DFT results

formula; symmetry; system; theory; remark; result; expt.
2H-MoSe2; P6_3/mmc, no. 194; -; HSE06+D3(BJ); -; "calculated largest Eg near the Fermi energy 1.115 eV; calculated HOMO-LUMO gap 1.115 eV"; band gap = 1.09 eV (indirect)
AgZr5; P4/mmm, no. 123; (101) slab, 9.2 Å film; r²SCAN; -; vacuum work function 3.4 eV; -
SrMgZnGa2; I-4m2; -; r2SCAN+D3(BJ)-ATM; -; density of states N(E) averaged over approximately EF ± 0.2 eV 0.371 states/eV per atom; -
CuAg2; Fmmm, no. 69; -; HSE; doubtful: it includes the strain energy of another functional's geometry; ΔEf 0.0 eV per atom; -
PdYGe2; P2_1/m, no. 11; (110) slab, 8.6 Å film; GGA-PBEsol; -; vacuum work function 4.1 eV; -
W5VN6; P-6m2, no. 187; neutral vacant W site (site 3 of 3), 48-atom cell, from the pure elements; r2SCAN+SOC; doubtful: it includes the strain energy of another functional's geometry; E_f -1.4 eV; -
ordered SrHf0.5Ti0.5O3; C2/m, no. 12; Ta substituting for Ti, 1 in 4; r²SCAN; -; "a-axis length 9.821 Å; b 5.680 Å; c-axis lattice parameter 5.705 Å; doped-site bond distance d_avg, averaged over the 6 nearest neighbours 1.980 Å; volume change per atom 1.388 %"; -
Ga4HgAs4S; R3m, no. 160; (11-20) slab, 6.0 Å film; HLE17; -; CBM depth below vacuum 5.1 eV; -
ordered PbS0.5Se0.25Te0.25; Pm, no. 6; neutral vacant Se site, 32-atom cell; DFT-LDA; -; calculated HOMO-LUMO gap 0.093 eV; -
ZnRb2AsH; P2_1/m, no. 11; (100) slab, 13.4 Å film; HSE12s; -; calculated Eg^dir 1.811 eV; -
Ag9Cu; P4/mmm; (110) surface, 8.1 Å film; HSE; -; vacuum work function 4.0 eV; -
ordered WS1.5Te0.5; -; Bi substituting for W (next to 5 S and 1 Te) in a sheet, 1 in 12; HISS; doubtful; CBM depth below vacuum 5.2 eV; -
Ga2InN2As; P3m1, no. 156; neutral vacant Ga site (next to 1 N), 24-atom cell, from the pure elements; DFT-LDA; -; E_f 1.4 eV; -
Ti6SiC2F6; P-31m, no. 162; -; r2SCAN+D3(BJ); -; "ρ_calc 4.180 g cm⁻³; mean NN distance 2.066 Å; a-axis length 5.504 Å; c-axis lattice parameter 6.862 Å; avg. distance from C to its 6 NNs 2.124 Å; avg. distance from Si to its 6 NNs 2.370 Å"; -
ordered Ta2.5Nb0.5Te4; Pm, no. 6; -; GGA-PBEsol; -; ΔEf -0.4 eV per atom; -
BiSe2; C2/m; -; r2SCAN0; -; calculated energy gap 2.1 eV; -
Co3Rh; Pm-3m, no. 221; (311) slab, 5.4 Å film; HSE; -; "density of states N(E) averaged over approximately EF ± 0.2 eV 0.232 states/eV per atom; spin polarisation in the vicinity of the Fermi level -13.24 %; largest atomic spin magnetic moment 2.347 Bohr magnetons"; -
CuPdBa2N; P4/mmm, no. 123; C substituting for N, 1 in 6; PET-OMAD-S (machine-learned potential); -; ΔE_sub 2.3 eV; -
Ir5Co3Ru4; C2, no. 5; -; TM; doubtful: it includes the strain energy of another functional's geometry; ΔEf 0.0 eV per atom; -
ordered Cd0.6Hg0.4Se0.4Te0.6; Cm, no. 8; (010) slab, 9.0 Å film; SCAN+rVV10; -; ionisation energy 5.5 eV; -
InAlCdO4; Imma, no. 74; -; WC; doubtful: it includes the strain energy of another functional's geometry; mixing energy relative to CdIn2O4 and CdAl2O4 in the Fd-3m structure 31.73 meV/atom; -
Mo10W; C2/m, no. 12; -; r²SCAN; -; V/N 16 Å^3/atom; -
V5NbTa8; Pm, no. 6; -; GGA-PBEsol; -; "density of states N(E) averaged over approximately EF ± 0.4 eV 1.449 states/eV per atom; mixing energy relative to Ta4Nb3 and Ta4V3 in the R-3m structure 5.693 meV/atom"; -
NbGdO4; C2/c, no. 15; Re substituting for Nb, 25% Re; DD-RSH-CAM; doubtful; calculated largest Eg near the Fermi energy 3.430 eV; undoped NbGdO4 (monoclinic fergusonite, C2/c): band gap = 4.93 eV (powder, UV-vis diffuse reflectance)